First-principles data

Calculations on rhombohedral YSc2In2N5 (R3m, rhombohedral) with DFT-r2SCAN yield an a of 3.300 angstrom, a unit-cell parameter c of 39.99 angstrom, a D_calc of 6.318 g/cm3, a nearest-neighbor distance averaged over all atoms of 2.309 angstrom, a minimum first-shell coordination distance d_min of In of 2.326 angstrom and a longest In bond length in the first coordination shell of 2.345 angstrom. With DFT-HSE06, we obtain for wurtzite-derived Mg2PN3 (-1.2% biaxial strain in the (100) plane) an a of 9.784 angstrom, a unit-cell parameter b of 5.573 angstrom, a unit-cell parameter c of 4.636 angstrom, a D_calc of 3.195 g/cm3, a nearest-neighbor distance averaged over all atoms of 1.769 angstrom and a minimum first-shell coordination distance d_min of N of 1.610 angstrom. Experimentally, Mg2PN3 (Cmc21) has a = 9.759, b = 5.635, c = 4.743 Å (diffraction, on the paper's own axes).